LiMoCl4 (P2/c) was studied in r2SCAN+rVV10, where its ΔHf equals -1.5 eV atom⁻¹.
Within DFT (r2SCAN), B2SeS2 (P2_1/m) is found to have a mass per unit volume of 2.35 g/cm³, an E_hull (compound itself excluded from the hull) of 28 meV per atom and an E_coh of 4.54 eV atom⁻¹.
BaVNiAs2 (P4/nmm) was studied in DFT (PBE), where its mass per unit volume equals 6.33 g/cm³, its E_hull (compound itself excluded from the hull) equals 33 meV per atom, its E_coh equals 4.26 eV atom⁻¹ and its Fermi-level density of states equals 0.78 per eV per atom.
Within hybrid DFT (HSE06), CoCN2 (P6_3/mmc) is found to have a theoretical minimum direct energy gap of 3.35 eV.
Within r2SCAN+rVV10, Na3Ni10O20 (P-1) (remark: the magnetic order is undecided) is found to have a magnetization M of 0.0 μB/atom.
Hf2MoBe3 (P6_3/mmc) was studied in DFT (r2SCAN), where its atomic volume equals 14 A^3/atom.
LiFeV2O7 (C2) was studied in r2SCAN+U, where its mass per unit volume equals 3.45 g/cm³.
Within r2SCAN+U, Fe2GeO5 (I4_1/amd) is found to have a maximal altermagnetic spin-splitting energy of 0.54 eV, an average altermagnetic spin splitting of 0.098 eV and a stabilization energy of the best altermagnetic state over the best non-altermagnetic state of 8.2 meV per magnetic atom.
GeVO3 (R3c) was studied in r2SCAN+U (remark: the magnetic order is undecided), where its magnetization M equals 0.6 μB/atom.
C15 HfCo2 was studied in DFT (PBE), where its atomic volume equals 14 A^3/atom. As measured, it has a volume of 13.68 Å³/atom (diffraction).
SrCa3S4 (Cmmm) was studied in HSEsol, where its theoretical E_gap equals 3.2 eV.
MnGeTe3 (R-3) (double counting: fixed, kelvin: 600) was studied in PBEsol+DMFT at 600 K with a fixed double counting, paramagnetic, where its DMFT bandgap Eg in the PM phase equals 0.0 eV, its largest screened local moment along one axis from paramagnetic DMFT equals 4.0 μB and its largest instantaneous local magnetic moment along one axis from DMFT equals 4.07 μB.
Within diffusion Monte Carlo on cohesion (with LDA's fixed nodes), IF3 (Pnma) is found to have an E_coh (DMC) of 2.25 eV atom⁻¹.
smithsonite (ZnCO3) was studied in hybrid DFT (HSE06), where its theoretical E_gap equals 5.8 eV.
Within DFT (r2SCAN), Ti4FeGeSb2 (I4/mcm) is found to have a mass per unit volume of 6.91 g/cm³, an E_hull (compound itself excluded from the hull) of 21 meV per atom, an E_coh of 4.59 eV atom⁻¹ and a Fermi-level density of states of 0.52 per eV per atom.
LiB4F13 (P1) was studied in DFT (r2SCAN), where its mass per unit volume equals 2.34 g/cm³ and its E_coh equals 5.14 eV atom⁻¹.